formula & space group & case & method & result & experiment \\
\hline
NaVO$_{2}$ & C2/m & lattice parameters set to NaCrO$_{2}$ values & HSE06 & maximum local spin moment 1.535 Bohr magnetons & unstrained NaVO2 (C2/m): ordered moment 0.98 μB (powder, for V) \\
ZnSnF$_{6}$ & Pm & -1% biaxial strain parallel to (100) & PBE+D3(BJ) & maximum first-shell bond length around tin 2.126 Å; lattice strain Δd/d$_{0}$ of the (100) planes 0.587 % & - \\
WSi2 & P6/mmm & - & PBEsol & ΔE relative to the MoSi$_{2}$-type structure 693.5 meV atom⁻¹ & - \\
ReSSe & P-1 & -2% biaxial strain in the (001) plane & LDA & electron effective mass 1.18 m0 & - \\